HSE06 gives the (110) surface of orthorhombic Tl2S2Te (Cmc21, orthorhombic) (film thickness 11.9 Å) a theoretical smallest direct gap of 1.787 eV.
GW (G0W0@r2SCAN) gives a two-dimensional (2D) nanosheet of monoclinic CoAlCl6 (C2, monoclinic) (2 layers thick) a theoretical smallest direct gap of 4.467 eV.
PBEsol+D3(BJ) predicts that Cs2CaCl2I2 (I4/mmm) has a theoretical smallest direct gap of 4.162 eV.
HISS gives PbCdSn2Te4 (C2/m) a theoretical smallest direct gap of 1.177 eV and a hole mass (harmonic mean over directions) of 0.157 m_e.
PBEsol gives monoclinic NaO2Cl (C2/c, monoclinic) a theoretical smallest direct gap of 2.380 eV.
HSE06 predicts that a two-dimensional (2D) nanosheet of monoclinic SrGe2I6 (C2/m, monoclinic) (2 layers thick) has a theoretical smallest direct gap of 3.135 eV.
HSE12 gives a (11-20) film of MgCu2Se2 (about 8 Å thick (on the ordered crystal's own axes)) a theoretical smallest direct gap of 2.074 eV.
rev-vdW-DF2 predicts that the (100) surface of tetragonal YSc4N5 (I4/m, tetragonal) (film thickness 14.4 Å) has a theoretical smallest direct gap of 0.668 eV.
HSE12s predicts that the (010) surface of monoclinic Cs6AlSb3 (P21/m, monoclinic) (film thickness 9.7 Å) has a theoretical smallest direct gap of 0.492 eV.
Experimentally, Ta2O5 (Amm2) has a band gap of 4.0 eV (powder, diffuse reflectance). HSE06 gives B-tantalum pentoxide a theoretical smallest direct gap of 4.858 eV.
HSE06 gives triclinic Na3LiWO5 (P-1, triclinic) a theoretical smallest direct gap of 5.141 eV.
HSE06 gives the (11-20) surface of rhombohedral GaAl2B2As5 (R3m, rhombohedral) (film thickness 3.8 Å) a theoretical smallest direct gap of 1.860 eV.
LDA predicts that tetragonal AgBiF4 (I41md, tetragonal) has a theoretical smallest direct gap of 2.666 eV.
rVV10 gives monoclinic ZrSn2S4Se2 (C2/m, monoclinic) (remark: doubtful: the gap is so narrow that the bands may be crossed or inverted) a theoretical smallest direct gap of 0.441 eV.
HISS gives the (100) surface of orthorhombic La2TaN3O (Immm, orthorhombic) (film thickness 9.9 Å) a theoretical smallest direct gap of 2.155 eV.
HSE06+D3 predicts that a two-dimensional (2D) nanosheet of rhombohedral TaS2H (R3m, rhombohedral) (1 monolayer) has a theoretical smallest direct gap of 3.700 eV.
HSE06 gives trigonal PbCdSnS3 (P3m1, trigonal) a theoretical smallest direct gap of 0.933 eV.
HISS predicts that ZnInAsSe (R3m) has a theoretical smallest direct gap of 1.296 eV and a hole mass (harmonic mean over directions) of 0.182 m_e.
PBEsol gives the (010) surface of orthorhombic MgHg4SeTe4 (Imm2, orthorhombic) (film thickness 6.8 Å) a theoretical smallest direct gap of 0.575 eV.
HSE12 predicts that the (11-20) surface of rhombohedral Mg2Cd3SeTe4 (R3m, rhombohedral) (film thickness 4.5 Å) has a theoretical smallest direct gap of 3.319 eV.
HSE06 predicts that the (010) surface of InGa3N2Sb2 (Cm) (3.8 Å film) has a theoretical smallest direct gap of 2.605 eV.
HSE06 predicts that the (100) surface of K5H4F (Immm) (7.8 Å film) has a theoretical smallest direct gap of 3.689 eV.
PBEsol gives the (100) surface of Na3TaS4 (I-42m) (12.3 Å film) a theoretical smallest direct gap of 2.034 eV.
As measured, bulk Cu2SiS3 (Cc) has a band gap of 2.56 eV (powder). HSE06 predicts that the (010) surface of Cu2SiS3 (Imm2) (10.8 Å film) has a theoretical smallest direct gap of 1.380 eV.
PBEsol predicts that PoGa2Se4 (I4/m) has a theoretical smallest direct gap of 1.422 eV.
EV93 gives orthorhombic BaZn2Sb2 (Pnma, orthorhombic) (remark: doubtful: the gap is so narrow that the bands may be crossed or inverted) a theoretical smallest direct gap of 0.069 eV.
HSE06 gives the (100) surface of orthorhombic Ba2SrCl6 (Immm, orthorhombic) (film thickness 10.1 Å) a theoretical smallest direct gap of 5.941 eV.
In the lab, bulk SiC (3C, F-43m) shows a smallest direct gap of 6.0 eV (298 K). rVV10 gives a sheet of SiC (R3m) (1 layer) a theoretical smallest direct gap of 2.536 eV.
Experimentally, bulk Sr2CuGaO3S (P4/nmm) has a band gap of 2.43 eV (powder, diffuse reflectance). r2SCAN+D4 predicts that the (100) surface of tetragonal Sr2CuGaO3S (P4/nmm, tetragonal) (film thickness 7.7 Å) has a theoretical smallest direct gap of 0.417 eV.
HSE06 predicts that the (010) surface of lapieite (CuNiSbS3) (film thickness 7.4 Å) has a theoretical smallest direct gap of 1.320 eV.
In the lab, bulk TlCl (Pm-3m) shows a smallest direct gap of 3.42 eV. PBEsol predicts that the (001) surface of TlCl (Fm-3m) (19.0 Å film) has a theoretical smallest direct gap of 2.531 eV.
HSE06+D3(BJ) predicts that a sheet of In2Sb4Se4Te5 (Cm) (1 layer) has a theoretical smallest direct gap of 1.049 eV.